First-principles data

1. CoNiAu2Sn4 (space group C2/m), -4.5% biaxial strain in the (001) plane: DFT (PBEsol) volume 18.5 Å³/atom
2. CaRh2 (space group Fd-3m): PET-OMat-S (machine-learned potential) lowest optical phonon at the zone centre (negative if imaginary) 72.64 cm⁻¹
3. ordered Sn0.375Si0.125Ge0.5 (space group P3m1, #156): DFT (PBE) lattice constant a 4.255 Å, lattice constant c 14.19 Å, density 5.038 g/cm³, mean distance to the nearest neighbour 2.584 Å
4. LaAg (space group Pm-3m): MS2 density of states within about 0.2 eV of the Fermi level 1.011 states/eV per atom, mean Fermi velocity 4.836 10⁵ m/s
5. InI3 (space group P21/c), +3% biaxial strain in the (001) plane: HSE06@PBE calculated smallest direct gap 3.080 eV
6. Ir-Co-Ni compound IrCo2Ni (space group Pmmm, #47), [010]–[001] shear strain: +2.4%: DFT (PBE) (remark: not the ground state) net moment 1.02 μB/atom
7. Fe-Co compound FeCo3 (space group Pm-3m, #221): WC density of states within about 0.2 eV of the Fermi level 1.028 states/eV per atom, spin polarisation near the Fermi level -64.95 %, largest spin moment on one atom 2.556 μB, energy relative to the Cmmm structure -7.40 meV/atom
8. ordered In0.75Ga0.25Te0.5Se0.5 (space group P3m1, #156): PET-OMAD-S+D3(BJ) (machine-learned potential) lowest optical phonon at the zone centre (negative if imaginary) 20.16 cm⁻¹
9. Ti-Nb-Ir-Cu compound Ti3NbIrCu5 (space group Amm2, #38), at p = 8 GPa: DFT (PBEsol) volume 13.2 Å³/atom
10. Ir-Co compound IrCo (space group R-3m, #166), -1.6% biaxial strain parallel to (11-20): DFT (PBEsol) net moment 0.00 μB/atom
11. ordered Mg0.5Hg0.5O (space group P3m1, #156): MACE-MPA-0 (machine-learned potential) volume 15.0 Å³/atom
12. LiNbCl6 (space group R-3), -0.8% uniaxial strain along [0001]: PET-OMat-S (machine-learned potential) energy relative to the unstrained cell 0.123 meV/atom, uniaxial stress, positive in tension -0.201 GPa
13. CaAu2Si2 (space group I4/mmm): SevenNet-l3i5 (machine-learned potential) lowest optical phonon at the zone centre (negative if imaginary) 41.77 cm⁻¹
14. SnSe2 (tin(IV) selenide), 2D sheet: DFT (PBEsol) mean in-plane Young's modulus of the sheet 59.22 N/m
15. YSc2N3 (space group P-3m1): PBEsol0 (remark: doubtful: the step to a band edge, which was taken from another method's bands, may not hold here) calculated band gap 1.53 eV
16. NiB (space group P63/mmc), +2% biaxial strain in the (0001) plane: PET-OMat-S (machine-learned potential) (remark: without LO-TO splitting) top optical phonon 1189 cm-1
17. Ru-Co compound Ru3Co2 (space group P-3m1, #164): DFT (LDA) calculated band gap 0.00 eV
18. alpha-MgCl2 (space group R-3m), -1.2% biaxial strain in the (0001) plane: PBE+D3(BJ) (remark: without LO-TO splitting) top optical phonon 359 cm-1
19. ordered Si2.5Ge0.5P4 (space group Pm, #6): DFT (PBEsol) mean distance from the P site to its 3 nearest neighbours 2.270 Å
20. YTe3 (yttrium tritelluride) (space group Cmcm, #63), [010]–[001] shear strain: +1.5%: PBE+D3(BJ) density of states within about 0.2 eV of the Fermi level 0.237 states/eV per atom, energy relative to the unstrained cell 0.395 meV/atom, shear stress 0.288 GPa
21. ordered Sn0.5GeSi1.5N4 (space group C2, #5), -2.4% biaxial strain parallel to (001): PET-OMat-S (machine-learned potential) energy relative to the unstrained cell 17.39 meV/atom, mean in-plane stress, positive in tension -10.61 GPa
22. pyrite-type RuS2 (space group Pa-3), +1.5% biaxial strain in the (001) plane, other dimensions held: HSE06@PBE calculated smallest direct gap 2.096 eV; vs experimental value: unstrained RuS2 (Pa-3): smallest direct gap = 1.85 eV
23. ZnSnO3 (zinc tin trioxide) (space group R32, #155): DFT (LDA) elastic Debye temperature 451.5 K
24. tungsten titanium rhenium sulfide WTi2ReS8 (space group P-6m2, #187), +1.6% (0001) biaxial strain, out-of-plane dimension fixed: PBE+D3(BJ) (remark: doubtful: the cells may be in different spin or electronic states, so their differences needn't come from the stated change) largest spin moment on one atom 0.050 μB, energy relative to the unstrained cell 5.619 meV/atom
25. vanadium tantalum carbide V3Ta3C4 (space group P-3m1, #164), at p = 5 GPa: DFT (PBEsol) net moment 0.13 μB/atom
26. Ge2CO6 (space group C222, #21): AM05 volume 13.2 Å³/atom
27. barium ruthenium oxide Ba2RuO4 (space group I4/mmm, #139), with the lattice vectors of Sr2RuO4: DFT (PBE) mean distance to the nearest neighbour 2.132 Å, mean distance from the Ba site to its 9 nearest neighbours 2.710 Å
28. tin zirconium fluoride SnZrF6, 2D sheet, strained +1% along both in-plane axes: HSE06@PBE calculated smallest direct gap 6.563 eV
29. n = 2 Ruddlesden–Popper Sr3Ti2O7, +2% biaxial strain parallel to (001): AM05 hole mass (harmonic mean over directions) 1.422 m_e, energy relative to the unstrained cell 8.528 meV/atom, mean in-plane stress, positive in tension 5.354 GPa
30. θ-aluminium oxide: HSE06@PBE calculated smallest direct gap 6.973 eV; vs experimental value: Al2O3 (R-3c): band gap = 8.8 eV
31. Ag-In compound AgIn2 (space group I4/mmm, #139): DFT (PBE) density of states within about 0.2 eV of the Fermi level 0.435 states/eV per atom, mean Fermi velocity 11.46 10⁵ m/s
32. ZrTe2 (space group P-3m1): PBE+D3(BJ) volume 28.4 Å³/atom